DFT results

1. Mo3Ti3Si4 (Amm2): DFT (r2SCAN) DOS near EF (about ±0.2 eV) 0.705 states/eV per atom
2. TaNb5N6 (P-6m2): MACE-MPA-0 (machine-learned potential) Voigt–Reuss–Hill shear modulus 182.5 GPa, E_Hill 466.2 GPa, elastic stiffness c11 603.2 GPa, elastic stiffness c12 205.0 GPa, elastic stiffness c13 235.7 GPa, elastic stiffness c33 576.1 GPa
3. Sn3Zr3N8 (Imm2): PET-MAD-S 1.6 (machine-learned potential) (remark: without LO-TO splitting) ω_max(Γ) 793 1/cm
4. Ta2MoN3 (P-62m): MACE-MPA-0 (machine-learned potential) lowest zone-center optical phonon frequency (negative if imaginary) 41.51 1/cm
5. InBP2 (P-4m2): DFT (r2SCAN) computed energy band gap 0.46 eV
6. GeTiO4 (P312), +1% biaxial strain in the (0001) plane: SevenNet-l3i5 (machine-learned potential) V/N 22.7 A^3/atom
7. ReWCo2O8 (P2): SevenNet-l3i5 (machine-learned potential) (remark: without LO-TO splitting) ω_max(Γ) 769 1/cm
8. Cu3Co3FeNb (P-4m2), -3.6% uniaxial strain along [001], other dimensions held: DFT-PBEsol DOS near EF (about ±0.2 eV) 0.578 states/eV per atom, spin polarization around the Fermi energy -69.31 %, highest spin moment of any atom 2.764 Bohr magnetons, σ (uniaxial, tension positive) -11.26 GPa
9. NiPt2Co (P3m1): LAK DOS near EF (about ±0.2 eV) 0.840 states/eV per atom, average vF 4.031 10⁵ m/s, spin polarization around the Fermi energy -58.50 %, highest spin moment of any atom 2.114 Bohr magnetons
10. MnS (Fm-3m): DFT (r2SCAN) (remark: not the ground state) DOS near EF (about ±0.2 eV) 0.275 states/eV per atom, average vF 5.358 10⁵ m/s, spin polarization around the Fermi energy 37.41 %, highest spin moment of any atom 4.285 Bohr magnetons [measured: ordered moment 4.54 μB (for Mn, at 4.2 K, by neutron diffraction)]
11. In4PAs3 (I-42m): PET-OMat-S (machine-learned potential) E_form -0.23 eV atom⁻¹
12. 3C-SiC (F-43m), +2% uniaxial strain along [001], other dimensions held: GW (G0W0@LDA) computed lowest direct bandgap 5.664 eV [measured: unstrained SiC (3C, F-43m): smallest direct gap 6.0 eV (298 K)]